Simulation summary

Ba4P2FBr (No. 10) by GGA-PBEsol => volume 32.7 Å³ per atom
CuInSiGeO6 (No. 146) by r²SCAN => volume 9.4 Å³ per atom
NbRu3B (Pm-3m) by HSE => calculated band gap 0.00 eV
ordered Sc0.25Ga0.25Al0.5N (No. 111), biaxial ε_∥ = +1%, (001) plane by PET-MAD-S 1.6+D3(BJ) (machine-learned potential) => energy relative to the unstrained cell 1.563 meV/atom, mean in-plane stress, positive in tension 2.139 GPa
In2Ga2BAs5 (I-4m2) by PET-OMAD-S (machine-learned potential) => lowest optical phonon at the zone centre (negative if imaginary) 44.80 cm⁻¹
AgInGa2 (Pmm2) by GGA-PBEsol => bulk modulus 64 GPa
CrW2CN2 (C2), at 5 GPa by r²SCAN => lattice constant a 6.229 Å, lattice constant b 4.921 Å, lattice constant c 3.925 Å, density 13.26 g/cm³, mean distance to the nearest neighbour 2.115 Å, mean distance from the Cr site to its 6 nearest neighbours 2.143 Å
FeIr3 (No. 69) by HSE => calculated band gap 0.00 eV
Mn2CdZnO4 (I-42m) by r²SCAN (remark: not the ground state; without LO-TO splitting) => top optical phonon 510 cm⁻¹
KBiZr2O6 (No. 99) by GGA-PBEsol => volume 14.4 Å³ per atom
Rh2As (No. 225) by r2SCAN+SOC => volume 15.4 Å³ per atom
γ''-NbNi3 (I4/mmm) by SevenNet-l3i5 (machine-learned potential) => volume 12.4 Å³ per atom [expt.: volume 12.14 Å³/atom (diffraction)]
Sr2PtH4 (No. 139), biaxial ε_∥ = -1%, (001) plane by HSE (remark: without LO-TO splitting) => top optical phonon 2052 cm⁻¹
InSn (No. 123), +2% strain applied along the [100] axis by r²SCAN => density of states within about 0.2 eV of the Fermi level 0.494 states/eV per atom, mean Fermi velocity 11.84 10⁵ m/s
ordered CdSn0.5Ge0.5As2 (No. 82) by HSE => calculated band gap 0.34 eV
HfTa2TiN2 (Pm) by MS1 (remark: doubtful: it includes the strain energy of another functional's geometry) => energy of formation -1.09 eV per atom